HSE run on BaMgAu2Ga (space group I-4m2), neutral gold monovacancy (V_Au), 25-site supercell, all Δμ = 0 relative to the elemental phases (remark: doubtful: it includes the strain energy of another functional's geometry) finished: formation energy = 1.38 eV
r²SCAN run on Ga5Al3Sb8 (space group Cm), Si substituting for Al (site 2 of 3), 1 in 6 (remark: doubtful) finished: substitution energy = 1.58 eV
WC run on NiAgAl2 (space group Fm-3m) finished: density of states within about 0.4 eV of the Fermi level = 0.264 states/eV per atom
HSE run on ε-indium monoselenide (space group P-6m2), chromium-for-selenium substitution (Cr_Se) (site 1 of 2), 1/16 substitution (remark: doubtful: the moment doesn't fit the electron count, so bands are partly filled on this k-mesh) finished: calculated widest gap near the Fermi level = 0.405 eV, calculated gap between filled and empty levels = 0.000 eV, net spin moment of the cell = 4.5 μB, largest spin moment on one atom = 4.097 μB [experiment: undoped InSe (P-6m2): band gap = 1.31 eV (4 K, near-band-edge photoluminescence peak)]